First-principles data

When barium dititanate (BaTi$_2$O$_5$) in C2 is calculated with r²SCAN, the shear modulus is 70 GPa and the Young's modulus is 180 GPa. When W$_7$Ti in Im$\bar{3}$m is calculated with r²SCAN, the shear modulus is 133 GPa and the Young's modulus is 347 GPa. We ran r²SCAN on the (31$\bar{1}$) facet of Co$_2$Er$_3$Ge$_4$ in C2/m and found that its surface energy is 1.24 J/m². When ZrAs in Fm-3m is calculated with anisotropic Eliashberg theory in r2SCAN, the superconducting temperature by anisotropic Eliashberg theory in r2SCAN, with any correction for spin-orbit coupling is 7.9 K. When TlSe-type TlInS2 in I4/mcm is calculated with r2SCAN+rVV10, the shear modulus is 16 GPa and the Young's modulus is 43 GPa. We ran r2SCANh on KCaSiO$_4$H in P2$_1$ (remark: without LO-TO splitting) and found that its highest zone-center phonon is 2796 cm⁻¹. When strontium tellurite (SrTeO$_3$) in P2$_1$/c is calculated with Meep, on r2SCAN with the gap of HSE06, the efficiency of a flat lens's zone at 532 nm is 21 %. We ran r2SCAN+U on TaFeLaCaO$_6$ in Pc and found that its density is 6.75 g/cm³ and its energy above competing phases is -3 meV/atom. When trivanadium silicide (V$_3$Si) in P4$_2$/n is calculated with r²SCAN, the bulk modulus is 194 GPa. As measured, V3Si (Pm-3n) has a bulk modulus of 176 GPa (300 K). We ran r2SCAN+U on schafarzikite (FeSb$_2$O$_4$) and found that its magnetic moment is 0.00 μB per atom. When barium antimonate (BaSb$_2$O$_6$) in P$\bar{3}$1m is calculated with Meep, on r2SCAN with the gap of HSE06, the efficiency of a flat lens's zone at 532 nm is 17 %. We ran r2SCAN+rVV10 on In4AsP3 in I-42m and found that its formation energy is -0.35 eV per atom. We ran r2SCAN's bands fitted to HSE06's (with spin-orbit coupling) on SrGeSe2 in Pmc21 and found that its band gap of the bands used, in HSE06 with spin-orbit coupling is 1.07 eV. We ran r2SCAN, for the best-conducting or the mean polarisation on PtSc$_2$Ge in Fm$\bar{3}$m (remark: above a zero of ε1 at 1.76 eV that is too damped to count) and found that its energy of the lowest plasmon for the best-conducting or the mean polarisation is 12.73 eV. We ran r²SCAN on In$_5$CdTm$_2$ in Pbam and found that its resistivity at 300 K of a square wire 8 nm wide in r2SCAN, with any correction for spin-orbit coupling is 32.0 μΩ cm, its Drude lifetime of the electrons at 300 K in r2SCAN, with any correction for spin-orbit coupling is 12.4 fs, its phonon-limited resistivity at 77 K by Ziman's formula in r2SCAN, with any correction for spin-orbit coupling is 2.97 μΩ cm, its plasma energy in r2SCAN, with any correction for spin-orbit coupling is 5.21 eV, its rise of the phonon-limited resistivity with temperature at 300 K in r2SCAN, with any correction for spin-orbit coupling is 0.345 % per K and its ratio of the highest to the lowest resistivity by direction in r2SCAN, with any correction for spin-orbit coupling is 1.16. When InAl3P4 in P-43m is calculated with r²SCAN, the magnetic moment is 0.00 μB per atom.